PBEsol+SOC predicts that Cu2InRh3 (P4/mmm) has a magnetic moment per atom of 0.20 μB/atom. LDA predicts that copper(II) metasilicate (CuSiO3) (Pmma) (remark: not the ground state) has a magnetic moment per atom of 0.20 μB/atom. PBEsol predicts that AlGdTe2 (P1) has a magnetic moment per atom of 1.75 μB/atom. MVS gives RhNiCu (P3m1) a magnetic moment per atom of 0.48 μB/atom. PBEsol+SOC predicts that MnNi7 (Fm-3m) has a magnetic moment per atom of 0.96 μB/atom. r2SCAN predicts that CoIr2Ni (C2/m) (+1.5% [100] uniaxial strain) has a magnetic moment per atom of 0.96 μB/atom. r2SCAN gives CoCu3 (R-3m) (on the lattice of CoPt3) a magnetic moment per atom of 0.51 μB/atom. PBEsol predicts that Heusler Fe2MnSi (under biaxial strain of +1.6% in the (110) plane) has a magnetic moment per atom of 0.75 μB/atom. Experiment gives unstrained Fe2MnSi (Fm-3m) a saturation moment per atom of 0.625 μB (isothermal magnetization at 100 K). r2SCAN+rVV10 predicts that CoCrLa2O6 (R-3) (remark: doubtful: the run may have ended in a false, metastable or unconverged electronic or spin state) has a magnetic moment per atom of 0.67 μB/atom. PBEsol+U predicts that Sr2CrTaO6 (I4/m) (remark: not the ground state) has a magnetic moment per atom of 0.30 μB/atom. HSE06 predicts that TaTiZn2 (P4/mmm) has a magnetic moment per atom of 0.26 μB/atom. PBEsol gives TiCo3Al2 (P4/mmm) a magnetic moment per atom of 0.07 μB/atom. r2SCAN+rVV10 gives vanadium(IV) sulfide (VS2) (R-3m) (under biaxial strain of +1.6% in the (0001) plane, other dimensions fixed) a magnetic moment per atom of 0.31 μB/atom. HISS predicts that Co3AlNi2 (P3m1) has a magnetic moment per atom of 1.16 μB/atom. PBEsol+SOC gives Cd3CoNi2Pt6 (C2/m) a magnetic moment per atom of 0.33 μB/atom. r2SCAN predicts that Al4Eu2NiPdZn2 (Amm2) has a magnetic moment per atom of 1.39 μB/atom.